First-principles data

r²SCAN run on USiS [P4/nmm, #129], (001) in-plane biaxial strain of +2.4% finished: theoretical bandgap = 0.00 eV
vdW-DF3-opt1 run on PtSn2S6 [P-3m1, #164] finished: atomic volume = 21.0 Å^3/atom
LDA run on AlCuMg2 [P63/mmc, #194] finished: D(E) averaged from about 0.2 eV below to about 0.2 eV above E_F = 0.294 states/eV per atom
HSE06+D3 run on C7H8S [P21, #4] finished: theoretical bandgap = 4.84 eV
CHGNet 0.3.0 (machine-learned potential) run on SnGe4Te5 [Cm, #8], -2% strain applied along the [100] axis finished: atomic volume = 28.2 Å^3/atom
GGA-PBEsol run on Co4FeHf [F-43m, #216] finished: E_form = -0.20 eV atom⁻¹
r²SCAN+D3(BJ) run on CH7F5N6O2S [P-1, #2], at a pressure of 1 GPa finished: maximum first-shell bond length around oxygen = 1.256 Å, relative volume change = -5.438 %
r²SCAN+rVV10+SOC run on Sc2BiSbS6 [Cm] finished: direction-averaged hole mass m_h (harmonic mean) = 0.693 m_e
HSE run on Ni3Zn2PtCu9 [Cm] (remark: doubtful: it includes the strain energy of another functional's geometry) finished: E_form = -0.05 eV atom⁻¹
optB86b-vdW run on C18H10F2N2Te4 [P-1, #2] (remark: doubtful: it includes the strain energy of another functional's geometry) finished: E_form = 0.00 eV atom⁻¹
HSE run on silicon(IV) oxide [I-42d, #122], at a pressure of 6 GPa finished: theoretical bandgap = 8.36 eV [experiment: SiO2 (α-quartz, P3121) at ambient pressure: band gap = 8.9 eV]
SCAN run on PtSSe [P63mc] (remark: doubtful: it includes the strain energy of another functional's geometry) finished: E_form = -0.53 eV atom⁻¹
mBJ run on Cd4SSe2Te [Pmm2, #25], at a pressure of 2 GPa finished: conduction-band effective mass = 0.18 m_e
rev-vdW-DF2 run on Al2Pd2La [P4/nmm, #129] (remark: doubtful: it includes the strain energy of another functional's geometry) finished: E_form = -0.88 eV atom⁻¹
GGA-PBEsol run on PdCuAg2K2S4 [Cm, #8], cell parameters taken from K2Na2CuPdS4 (remark: doubtful: a control may not isolate what it is meant to, or may not be quite as described) finished: D(E) averaged from about 0.2 eV below to about 0.2 eV above E_F = 0.219 states/eV per atom
HSE06+BSE run on antimony(III) sulfide [R-3c, #167], at a pressure of 1.5 GPa finished: 50th-percentile optical transition energy = 3.721 eV
GGA-PBEsol run on SmOBr [R-3m] finished: D_calc = 6.201 g/cm3, mean NN distance = 2.513 Å, cell length a = 3.897 Å, unit cell dimension c = 30.08 Å, ⟨d_NN⟩ (Br site, 10-fold coordination) = 3.456 Å [experiment: SmOBr (P4/nmm): density = 6.616 g/cm³]
GGA-PBEsol run on beta-magnesium molybdate [C2/m, #12], (001) in-plane biaxial strain of -2.25% finished: atomic volume = 13.0 Å^3/atom [experiment: unstrained MgMoO4 (C2/m): volume = 13.23 Å³/atom (293 K, diffraction)]
GGA-PBEsol run on CsGaCl3 [Pm-3m], started as Pm-3m finished: bulk modulus = 36 GPa
LDA run on AlGa3Zn2O8 [R-3m, #166] (remark: doubtful: it includes the strain energy of another functional's geometry) finished: E_form = -2.32 eV atom⁻¹
HSE run on ZnCd3O4 [Cmmm, #65] (remark: doubtful: it includes the strain energy of another functional's geometry) finished: E_form = -1.10 eV atom⁻¹
SevenNet-l3i5 (machine-learned potential) run on AuLi2Sb [F-43m, #216], -0.75% strain applied along the [110] axis finished: total energy per atom referenced to zero strain = 0.042 meV atom⁻¹, uniaxial stress σ (positive in tension) = -0.109 GPa
GGA-PBEsol run on PdNiPt5Si2 [I-4m2, #119], (001) in-plane biaxial strain of +0.5% finished: D(E) averaged from about 0.2 eV below to about 0.2 eV above E_F = 0.673 states/eV per atom, total energy per atom referenced to zero strain = 0.499 meV atom⁻¹, mean in-plane stress σ_∥ (positive = tensile) = 0.937 GPa
RPA@r²SCAN run on Co2ZrAs2 [P-3m1, #164] finished: E_form = -0.53 eV atom⁻¹